Computed values

r²SCAN+rVV10 gives In [C2/m] a magnetic moment per atom of 0.00 μB per atom.
DFT-r2SCAN predicts that BiP [P6₃mc] has a magnetic moment per atom of 0.00 μB per atom.
DFT-r2SCAN predicts that SrPt₂Ga₂ [I4/mmm] has a spectrally averaged (700–1350 nm) volume-normalised absorption of a small nanosphere in water of 4.7 μm² per μm³ and a spectrally averaged (400–700 nm) volume-normalised absorption of a small nanosphere in water of 25.3 μm² per μm³.
DFT-r2SCAN predicts that PaO2(IO3) [Pmn21] has a magnetic moment per atom of 0.00 μB per atom.
DFT-HSE06 gives Ba₃WO₆ [Fm-3m] a calculated E_gap of 4.09 eV.
DFT (LDA) predicts that wurtzite AlN [P6₃mc] has a TD-DFT optical penetration depth δp at λ = 30.4 nm of 37.2 nm, a TD-DFT optical penetration depth δp at λ = 58.4 nm of 13.8 nm, a TDDFT reflectance at 30.4 nm of 0.75 % and a TDDFT reflectance at 58.4 nm of 20.4 %.
DFT-r2SCAN predicts that Zn₂TiON₂ [Cmc2₁] has a lattice thermal conductivity anisotropy ratio κ_max/κ_min at room temperature (BTE, r2SCAN) of 1.62, a κ_lat along the lowest-conductivity axis (T = 300 K, BTE, r²SCAN) of 5.40 W/m-K, a mean relative phonon linewidth at room temperature (BTE, r2SCAN) of 2.0 %, a phonon thermal conductivity κph in the direction where it is highest, from the Boltzmann equation with r2SCAN at room temperature of 8.76 W/m-K, a phonon MFP at 50% of cumulative κL at room temperature from the Boltzmann transport equation with r2SCAN of 42.1 nm and a r2SCAN-BTE orientationally averaged lattice thermal conductivity at room temperature in the isotopically pure limit of 6.76 W/m-K.
the Bethe-Salpeter equation (on r²SCAN's bands) predicts that Cs₂PdBr₄ [P4/mmm] has a lowest singlet exciton binding energy from the Bethe–Salpeter equation of 2.158 eV, an energy offset ΔE of the lowest optically bright exciton from the lowest singlet state of 1451 meV, a total oscillator strength density of the lowest-lying bright exciton of 0.32 per nm³ and an exciton singlet–triplet splitting of 563.3 meV.
HSE06 with spin-orbit coupling predicts that MgSbAs [I2₁2₁2₁] has a calculated E_gap of 1.29 eV.
DFT-r2SCAN gives AgSn₄As₄P [R-3m] a hyperbolic window width ΔE of 0.00 eV, a C* of 5, a lightness index L* of 85, an a* (CIE 1976 L*a*b*) of 0.00, a colour coordinate b* of -5 and a smallest principal value of ħω_p of 4.99 eV.
r²SCAN+rVV10 gives AgBiHgI₆ [P312] an enthalpy of formation of -0.39 eV atom⁻¹.
DFT-HSE06 predicts that GeO₂ [P4₂/nmc] has a calculated Eg (direct) of 4.15 eV. When GeO2 (rutile, P42/mnm) is measured, the band gap is 4.68 eV (10 K, optical absorption).